DFT results

PBE+D3(BJ) run on monoclinic As2Se3 (arsenic(III) selenide) (C2/m), +2% uniaxial strain parallel to [001] finished: lattice constant a = 13.19 Å, lattice constant b = 3.732 Å, lattice constant c = 9.462 Å, density = 5.548 g/cm³, mean distance to the nearest neighbour = 2.536 Å, shortest distance from As to its first shell of neighbours = 2.463 Å; vs expt.: As2Se3 (C2/m): a = 13.37, b = 3.73, c = 9.31 Å (powder, diffraction, on the paper's own axes); unstrained As2Se3 (monoclinic, P21/c): density = 4.85 g/cm³ (single crystal, 293 K)